LDA run on Li2 Mo1 O6 Sn1 (space group R3̄), -1.5% equibiaxial strain in (0001) finished: εzz (z normal to the (0001) plane) = 1.350 %
LDA run on Al1 Ga2 S6 Sc1 (space group R3) finished: bulk modulus = 98 GPa
PET-OMat-S (machine-learned potential) run on Hf2 Mo1 N6 Zr3 (space group Cm) (remark: without LO-TO splitting) finished: highest Γ-point phonon frequency = 633 cm⁻¹
rev-vdW-DF2 run on FePS3 (space group C2/m), +2.4% biaxial strain in the (001) plane (remark: not the ground state) finished: a-axis length = 5.993 Å, unit-cell edge length b = 10.55 Å, unit-cell edge length c = 6.479 Å, calculated density = 3.119 g cm⁻³, mean nearest-neighbour distance = 2.136 Å, min. S–1NN distance = 2.048 Å [experiment: FePS3 (monoclinic C2/m layered): a = 5.947, b = 10.3, c = 6.722 Å (diffraction, on the paper's own axes); unstrained FePS3 (C2/m): density = 3.1 g/cm³ (X-ray density, X-ray diffraction)]
MACE-MPA-0 (machine-learned potential) run on Si1 W1 Zr1 (space group P6̄2m) finished: heat of formation = -0.60 eV/atom
PBEsol run on CdHF (space group F-43m) finished: theoretical E_gap = 1.98 eV
PET-OMat-S (machine-learned potential) run on Al1 In1 N6 Sc4 (space group C2/m) (remark: without LO-TO splitting) finished: highest Γ-point phonon frequency = 660 cm⁻¹
rSCAN run on Ta2NbSi6 (space group C222), +6.75% shear strain between [100] and [001] finished: N(E) within ~0.2 eV of EF = 0.362 states/eV per atom
PBE run on sphalerite (ZnS), +1.5% equibiaxial strain in (001) (remark: without LO-TO splitting) finished: highest Γ-point phonon frequency = 258 cm⁻¹ [experiment: unstrained ZnS (F-43m): highest zone-centre phonon = 277 cm⁻¹ (Raman scattering at room temperature)]
optB88-vdW run on Al2 Ru1 (space group I4/mmm), +0.5% equibiaxial strain in (001) finished: strain energy per atom = 0.685 meV per atom, average in-plane normal stress (+ tensile, − compressive) = 1.488 GPa
HSE06 run on Mo1 S1 Se1, freestanding sheet, +2% in-plane biaxial strain (remark: doubtful) finished: CBM depth below vacuum = 4.71 eV
r²SCAN+rVV10 run on In8P5As3 (space group Pm) finished: average electron effective mass = 0.04 m₀
MACE-MPA-0 (machine-learned potential) run on Ge1 O6 Si2 (space group C2), +0.8% equibiaxial strain in (010) finished: average volume per atom = 13.8 A^3/atom
r²SCAN+rVV10 run on As2 Pb4 S5 Te2 (space group R3̄m) finished: average volume per atom = 26.0 A^3/atom
PBE+D3(BJ) run on Hf2P3I3 (space group Pm), -1% biaxial strain in the (001) plane finished: theoretical lowest direct bandgap = 0.464 eV
LDA run on Co2 Fe1 Pt1 (space group Pmm2), uniaxial strain ε = +0.8% along [010] finished: N(E) within ~0.2 eV of EF = 0.993 states/eV per atom, spin polarisation near the Fermi level = -45.23 %, maximum local spin moment = 2.616 μ_B
CHGNet 0.3.0 (machine-learned potential) run on SrSnHfZrO6 (space group R3m), -1.5% biaxial strain in the (0001) plane finished: strain energy per atom = 3.197 meV per atom, average in-plane normal stress (+ tensile, − compressive) = -2.362 GPa
vdW-DF-cx run on PbTiO2Se (space group P4/mmm) (remark: without LO-TO splitting) finished: highest Γ-point phonon frequency = 357 cm⁻¹
PBE run on Ca1 Nb2 O6 Sr1 (space group P4/mmm) finished: N(E) within ~0.2 eV of EF = 0.258 states/eV per atom, shear modulus (VRH average) = 73.74 GPa, aggregate Young's modulus Y (VRH) = 194.1 GPa, C11 = 356.4 GPa, C12 = 84.64 GPa, C13 = 87.92 GPa
PBEsol run on Co2 Ir1 Pd1 Si4 (space group Pm) finished: mean Pd-site bond distance (CN = 6) = 2.465 Å
PBE run on akimotoite (MgSiO₃) (space group R3̄) finished: calculated density = 3.655 g cm⁻³, mean nearest-neighbour distance = 1.836 Å, a-axis length = 4.796 Å, unit-cell edge length c = 13.73 Å, mean Si-site bond distance (CN = 3) = 1.792 Å [experiment: density = 3.81 g/cm³ (ilmenite, from X-ray cell), a = 4.728, c = 13.559 Å (ilmenite type)]
PBEsol run on FePtNi2 (space group Cmmm) finished: a-axis length = 5.122 Å, unit-cell edge length b = 7.164 Å, unit-cell edge length c = 2.616 Å, calculated density = 12.74 g cm⁻³, mean nearest-neighbour distance = 2.561 Å
PBE run on PtSi (space group Pm-3m) finished: N(E) within ~0.2 eV of EF = 0.354 states/eV per atom, average band velocity magnitude at EF = 9.174 10⁵ m/s, energy relative to the Pnma phase = 455.4 meV per atom
PET-OMat-S (machine-learned potential) run on B2 C1 Li2 Y1 (space group I4/mmm) (remark: without LO-TO splitting) finished: highest Γ-point phonon frequency = 1373 cm⁻¹